With DFT-PBEsol, we obtain for S1 Se1 Te2 Zn4 [P-4m2] (remark: without LO-TO splitting) a highest optical phonon frequency at Γ of 276 1/cm.
With DFT-PBEsol, we obtain for Li1 Pt1 [Pmmn] a cell volume per atom of 14.0 Å³ per atom. Measurements on Li1 Pt1 (P-6m2) find a volume of 13.62 Å³/atom (diffraction).
With hybrid DFT (HSE06), we obtain for Al2 Ba1 Ga2 O7 [P6_3/m] (at 4.5 GPa) a lattice parameter a of 4.969 Å, a lattice constant c of 13.34 Å, a ρ of 5.156 g/cm^3, a ⟨dNN⟩ of 1.872 Å, a smallest first-neighbour distance of barium of 2.750 Å and a longest center-to-vertex distance in the Ba coordination polyhedron of 2.869 Å.
With PBE0-1/3, we obtain for Ge1 Sb4 Se7 [P-3m1] (+1.5% uniaxial strain along [1-100]) (remark: doubtful) a calculated band-gap energy of 1.19 eV.